Simulation summary

[DFT-r2SCAN] tetragonal Co-Ir compound CoIr3 in I4/mmm: max. atomic moment = 2.08 μB, net magnetization = 0.57 T, spin polarization ratio at the Fermi energy (absolute value) = 22 %, E(lowest non-FM order) − E(FM) = 5 meV per magnetic atom
[DFT-r2SCAN] orthorhombic vanadium ruthenium boride V2RuB2(041) in Cmmm: γ_surf = 3.20 J/m²
[r²SCAN+rVV10] orthorhombic barium cadmium sulfide BaCdS2 in Pmc21: net magnetic moment μ = 0.00 μB/atom
[DFT-r2SCAN] B2 RuAl in Pm-3m: average volume per atom = 13.3 Å³/atom [experiment: volume 13.39 Å³/atom (diffraction)]
[DFT-r2SCAN] tetragonal Mn-Cu-Ga compound Mn5CuGa4(105) in P4/mmm: γ_surf = 1.21 J/m²
[DFT-r2SCAN] Ca5Y3S8 in R-3m: net magnetic moment μ = 0.00 μB/atom
[derived from G₀W₀@HSE06] BeGeAs2 in I-42d: G0W0 correction to the HSE06 band gap = 0.36 eV
[r²SCAN+rVV10] rhombohedral sodium gallium telluride NaGaTe2 in R-3m: average volume per atom = 27.1 Å³/atom
[a photovoltaic cell's simulation (drift-diffusion, with HSE06's gap and AMSET on r²SCAN's bands)] LiNb6Cl19 in Pmma: η_cell under lamp irradiation = 14.7 %, fill factor (FF) under the lamp = 70 %, short-circuit current density Jsc normalized to lamp irradiance = 331 mA/W, open-circuit voltage under lamp illumination = 0.63 V
[r²SCAN+U+rVV10] orthorhombic CrOF in Pmn21: average volume per atom = 10.4 Å³/atom
[derived from the RPA on the spins' coupling (on r²SCAN+U's orbitals)] orthorhombic vanadium monoxide in Pmmn: EFM − E_AFM for the lowest antiparallel configuration (RPA) = 376 meV per magnetic atom
[DFT-r2SCAN] cubic Pr-Ni-Tl compound Pr12Ni6Tl(100) in Im-3, no spin: work function Φ = 2.91 eV
[DFT-r2SCAN] tetragonal samarium ruthenium silicide SmRu2Si2 in I4/mmm (remark: 4f moments left out): net magnetic moment μ = 0.00 μB/atom
[DFT-r2SCAN] tetragonal Li2Co5GeB2 in P4/mbm: average volume per atom = 10.2 Å³/atom
[DFT-r2SCAN] orthorhombic niobium aluminum carbide Nb3AlC in Cmcm: theoretical density = 7.01 g/cm^3, E_compound − E_competing phases = 5 meV atom⁻¹, E_coh = 6.62 eV atom⁻¹, DOS at EF = 0.41 per eV per atom
[DFT-r2SCAN] tetragonal Ag2HgGeSe4 in I-42m: net magnetic moment μ = 0.00 μB/atom
[r²SCAN+DMFT at 600 K with a fixed double counting, paramagnetic] tetragonal titanium germanide Ti3Ge in I-4, double counting: fixed, bands: r2scan, kelvin: 600: energy gap from paramagnetic DMFT = 0.0 eV, DMFT quasiparticle mass enhancement m*/mb = 1.21, largest persistent on-site moment along one axis in the paramagnetic DMFT solution = 0.16 μB, largest equal-time local moment along one axis in DMFT = 1.63 μB
[DFT-HSE06] tetragonal copper magnesium oxide CuMg3O4 in I4/mmm: calculated minimum direct energy gap = 1.86 eV
[DFT-r2SCAN] orthorhombic Y-Ni compound Y3Ni(031) in Pnma: γ_surf = 1.08 J/m²
[r²SCANh] cubic Ni4TiGeO8 in F-43m: calculated minimum direct energy gap = 3.86 eV, theoretical density = 5.70 g/cm^3, E_compound − E_competing phases = 1 meV atom⁻¹
[r²SCAN+rVV10] trigonal Hg3Te2S(01-13) in P3m1: γ_surf = 0.27 J/m²
[DFT-HSE06] cubic calcium vanadium oxide Ca6VO8 in Fm-3m (remark: the magnetic order is undecided): max. atomic moment = 0.80 μB, net magnetization = 0.00 T, E(lowest non-FM order) − E(FM) = 0.0 meV per magnetic atom
[DFT-r2SCAN] orthorhombic Cu3VSe2S2 in Cmm2: ΔEf = -0.65 eV atom⁻¹
[r²SCAN+rVV10] AgIn2Te3I in P1: calculated energy band gap = 1.24 eV